Simulation summary

Within revPBE+D3, KPb2Cl5 (P21/c) (remark: it relaxed far from the starting structure) is found to have a calculated least direct gap of 3.85 eV. As measured, it has a band gap of 4.79 eV (monoclinic).
NaCl-type LiH was studied in HSE06+D3, where its calculated least direct gap equals 3.88 eV.
Within HSE06, ThOS (P4/nmm, #129) is found to have a calculated least direct gap of 2.01 eV. Experiment gives it an optical gap of 2.22 eV (at an unstated temperature, by optical absorption, on a single crystal).
SnGa$_4$Se$_7$ (Pc, #7) (on the r2SCAN+rVV10 structure) was studied in PBE0, where its calculated least direct gap equals 3.38 eV. When it is measured, the band gap is 2.55 eV.